Simulation summary

Calculations on MgAl<sub>2</sub>Se<sub>4</sub> [No. 121] with r2SCAN+rVV10 yield a magnetic moment per atom of 0.00 Bohr magnetons per atom.
Calculations on a (10-10)-oriented Ti<sub>2</sub>MoC<sub>2</sub>N surface [No. 194] with r²SCAN yield a work function φ of 3.70 eV.
With r²SCAN, we obtain for CdZn<sub>2</sub>TeIBr<sub>3</sub> [No. 44] a volumetric mass density of 4.59 g/cc, a decomposition energy ΔE<sub>d</sub> (compound minus competing phases) of 41 meV per atom and a cohesion energy of 2.27 eV/atom.
With r2SCAN+rVV10, we obtain for Mo<sub>4</sub>Te<sub>5</sub>Se<sub>3</sub> [No. 6] a bulk modulus of 44 GPa.
Calculations on HfTiNb2C2N2 [P4/mmm] with PBEsol yield a volume of 10.8 Å3/atom.
Calculations on KMn<sub>2</sub>HTe<sub>2</sub> [No. 59] with r2SCAN+rVV10 yield a volumetric mass density of 4.09 g/cc, a decomposition energy ΔE<sub>d</sub> (compound minus competing phases) of 60 meV per atom and a cohesion energy of 3.15 eV/atom.
Calculations on NHF6 [R3m] with r2SCAN+rVV10 yield a bulk modulus of 22 GPa.
Calculations on Ca<sub>4</sub>PbTe<sub>5</sub> [No. 166] with HSE06 yield a theoretical bandgap energy of 2.20 eV.
Calculations on a (11-20)-oriented NaLaFe<sub>6</sub>Pt<sub>2</sub>Sb<sub>24</sub> surface [No. 148] (ISPIN = 1) with r²SCAN (remark: may be polar) yield a specific surface energy of 1.00 J/m2.
With r²SCAN, we obtain for Ti<sub>3</sub>Nb<sub>2</sub>CN<sub>4</sub> [No. 164] a formation energy of -1.55 eV/atom.
Calculations on Li3ScTiV3Co5Ge5 [P1] with r2SCAN+rVV10 yield a formation energy of -0.42 eV/atom.
Calculations on a (111)-oriented Ta<sub>5</sub>VRe<sub>4</sub> surface [No. 123] with r²SCAN yield a specific surface energy of 3.38 J/m2.
Calculations on Ta<sub>2</sub>O<sub>5</sub> [No. 5] with r2SCANh yield a high-frequency dielectric constant ε<sub>∞</sub> of 5.12, a wavenumber of the lowest optical phonon at the Γ point of -30 cm-1 and an ω<sub>max</sub>(Γ) with LO–TO splitting of 850 cm-1. As measured, Ta2O5 (phase not stated) has an electronic permittivity of 4.84 (from refractive index squared).
Calculations on NaCl-type TmSb with r2SCAN+rVV10 yield a volume of 28.1 Å3/atom. In the lab, TmSb (Fm-3m) shows a volume of 29.65 Å³/atom (diffraction).
Calculations on RhVO<sub>4</sub> [No. 12] with r2SCAN+U yield a formation energy of -1.76 eV/atom.
With r2SCAN+rVV10, we obtain for a (100)-oriented Li<sub>2</sub>TaNbO<sub>4</sub> surface [No. 51] (remark: may be polar) a specific surface energy of 1.18 J/m2.
With r2SCAN+rVV10, we obtain for TlIn<sub>5</sub>P<sub>6</sub> [No. 157] a volumetric mass density of 5.18 g/cc, a decomposition energy ΔE<sub>d</sub> (compound minus competing phases) of 42 meV per atom and a cohesion energy of 3.33 eV/atom.
With at 0 K, r2SCAN, we obtain for BaYAlTiO<sub>6</sub> [No. 8] a largest component of the clamped Pockels tensor of 24.69 pm/V, a clamped n³r along the optimal direction of 266.5 pm/V and a maximum clamped n³r/ε (ε along the applied field) of 4.40 pm/V.
Calculations on LuCdF<sub>5</sub> [No. 9] with PBE0 yield a theoretical bandgap energy of 7.24 eV.
Calculations on HfBeGe [P63/mmc] with G0W0@r2SCAN yield a G0W0 electron lifetime at 2 eV of 18.6 fs, a G0W0 electron inelastic mean free path at 2 eV of 12.7 nm, a G0W0 electron inelastic mean free path at 5 eV of 1.7 nm, a τ<sub>h</sub> at 2 eV (G₀W₀) of 16.6 fs and a hole λ<sub>inel</sub> (2 eV, G₀W₀) of 7.3 nm.
Calculations on a (150)-oriented Ta<sub>3</sub>SiC surface [No. 63] with r²SCAN yield a specific surface energy of 2.41 J/m2.
With r²SCAN, we obtain for a (100)-oriented IrGeP surface [No. 31] a specific surface energy of 1.61 J/m2.
Calculations on Sr<sub>2</sub>Y<sub>4</sub>Cu<sub>2</sub>Fe<sub>2</sub>O<sub>13</sub> [No. 15] with r2SCAN+U yield a theoretical bandgap energy of 1.06 eV.
Calculations on YTcB2 [Pnma] with r²SCAN yield a volume of 12.6 Å3/atom.